DFT results

Calculations on B2 FeSi with MACE-MPA-0 (machine-learned potential) yield a bulk modulus of 348 GPa. When FeSi (Pm-3m) is measured, the bulk modulus is 225 GPa (powder, experimental equation of state to 67 GPa). With MACE-MPA-0 (machine-learned potential), we obtain for Hf2CAl (Imm2) a bulk modulus of 130 GPa. Calculations on MoSSe (P6_3mc) with GFN1-xTB (tight binding) (remark: doubtful: it relaxed to a cell whose proportions differ from the given one's by over 8%) yield a bulk modulus of 49 GPa. With LDA, we obtain for Cd3ZnSe4 (Pm) a bulk modulus of 59 GPa. With PET-OMAD-S (machine-learned potential), we obtain for PbGe2 (P-3m1) a bulk modulus of 46 GPa. Calculations on SnGe2Si3N8 (Pm) with PBE yield a bulk modulus of 160 GPa. With PET-OMat-S (machine-learned potential), we obtain for ZrCoP (F-43m) a bulk modulus of 170 GPa. Calculations on Ni with LDA yield a bulk modulus of 259 GPa. Experiment gives Ni (Fm-3m) a bulk modulus of 186 GPa (fcc). Calculations on Ge3SiS8 (R-3m) with PET-OMAD-S (machine-learned potential) yield a bulk modulus of 61 GPa. Calculations on CoPtSi4 (R-3m) with PET-OMat-S (machine-learned potential) yield a bulk modulus of 152 GPa. Calculations on Pb3C2Ge (I-4m2) with PET-MAD-S 1.6 (machine-learned potential) yield a bulk modulus of 66 GPa. With MACE-MPA-0 (machine-learned potential), we obtain for LiPdSn2 (Fm-3m) a bulk modulus of 67 GPa.